DFT results

1. Na2CdBr4 (Cmmm), -2.25% uniaxial strain along [001], other dimensions held: LDA calculated smallest direct gap 2.998 eV
2. Pb₆SSe₄Te (P3m1, No. 156): HSE06 calculated smallest direct gap 0.853 eV
3. HgI (I4/mmm, No. 139), -3% biaxial strain in the (001) plane: DD-r²SCANH calculated smallest direct gap 2.724 eV
4. pyrochlore In₂Ge₂O₇: HSE06 calculated smallest direct gap 3.105 eV [measured: In2Ge2O7 (C2/m): band gap 4.43 eV]
5. ZrHgAg₂S₂Te₂ (C2, No. 5): HSE06 calculated smallest direct gap 1.220 eV
6. stannite CdCu₂GeTe₄: HSE06 calculated smallest direct gap 0.685 eV
7. Ir₂VYSb₂ (Pmn2₁, No. 31): LDA calculated smallest direct gap 0.619 eV
8. ordered GeSe₀.₇₅Te₀.₂₅ (Pm, No. 6), -0.8% uniaxial strain along [010]: DD-r²SCANH calculated smallest direct gap 1.228 eV
9. C₂H₄N₂Te₂ (P2₁/c, No. 14): LDA calculated smallest direct gap 1.094 eV
10. ordered Cs₂Zn₀.₅Cd₀.₅SbH (Pm, No. 6), +1% uniaxial strain along [001], other dimensions held: GLLB-SC calculated smallest direct gap 2.470 eV
11. AgSrBaSb (F4̄3m, No. 216), on the lattice of BaSrAgBi: HSE06 (remark: doubtful) calculated smallest direct gap 0.928 eV
12. PNO₂F₆ (C2/m, No. 12), +2% biaxial strain in the (001) plane, other dimensions held: B1WC calculated smallest direct gap 5.345 eV
13. delafossite AgInO₂, +2.25% shear strain between [1-100] and [11-20]: HSE06 calculated smallest direct gap 2.518 eV, energy relative to the unstrained cell 1.344 meV/atom, shear stress 1.226 GPa [measured: unstrained AgInO2 (3-layer polytype, R-3m): smallest direct gap 3.0 eV (powder, diffuse reflectance)]
14. alpha-V₂Zn₂O₇ (C2/c, No. 15): M06-SX calculated smallest direct gap 4.753 eV
15. ordered Ba₀.₅Sr₀.₅Cl₂ (P4/mmm, No. 123), +2.4% biaxial strain in the (110) plane, other dimensions held: PBE0 calculated smallest direct gap 7.054 eV
16. CsSbSeTe (R3m): HSE06 calculated smallest direct gap 1.859 eV
17. PbGe₃Si₁₄C₂ (Pm, No. 6), +2% biaxial strain in the (100) plane: HSE06 calculated smallest direct gap 0.247 eV
18. C₈H₆N₂S₆ (P2₁/c, No. 14), at 2 GPa: rVV10 calculated smallest direct gap 0.456 eV
19. GaScLa₂O₆ (C2/m, No. 12), on the lattice of La2ScAlO6: HSE06 calculated smallest direct gap 5.795 eV, hole mass (harmonic mean over directions) 1.165 m_e
20. ordered Bi₂Se₁.₅Te₁.₅ (R3m, No. 160): HSE06 calculated smallest direct gap 0.605 eV
21. In4Se5S3 (Cm), Cm order with 40% unlike pairs: LDA calculated smallest direct gap 0.167 eV
22. CSe₂ (P4₂/mnm, No. 136): HSE06+D3(BJ) calculated smallest direct gap 2.870 eV
23. CdI2-type SiS2 (P-3m1): r²SCAN+D3(BJ) calculated smallest direct gap 2.347 eV
24. C2H10N2O5 (P21212): r²SCAN+D4 calculated smallest direct gap 3.795 eV
25. PtSn₂ZrS₈ (P3m1, No. 156), +3% uniaxial strain along [1-100], other dimensions held: rev-vdW-DF2 calculated smallest direct gap 1.115 eV
26. C₇H₈P₂O₂ (P1̄, No. 2): DSH calculated smallest direct gap 2.498 eV
27. AuBi3O6 (P2/m): PBEsol calculated smallest direct gap 1.013 eV
28. Mg4WTe3O16 (C2), -3% biaxial strain in the (001) plane: HSE06 calculated smallest direct gap 4.343 eV, energy relative to the unstrained cell 18.96 meV/atom, mean in-plane stress, positive in tension -9.462 GPa
29. Se (C222₁, No. 20), -1% uniaxial strain along [010]: HSE06+D3(BJ) calculated smallest direct gap 2.063 eV, hole mass (harmonic mean over directions) 0.825 m_e [measured: unstrained Se (P3221): smallest direct gap 1.95 eV (at an unstated temperature); unstrained Se (trigonal, P3121): hole mass 1.4 m_e (density-of-states)]
30. BeRbSb (P6₃/mmc, No. 194): RS-DDH calculated smallest direct gap 1.459 eV
31. rock-salt InN (Fm-3m), at 1 GPa: r²SCAN calculated smallest direct gap 1.306 eV [measured: InN (P63mc) at ambient pressure: band gap 0.69 eV]
32. TlSbF6 (R-3m), started as C2/m: DD-RSH-CAM calculated smallest direct gap 8.414 eV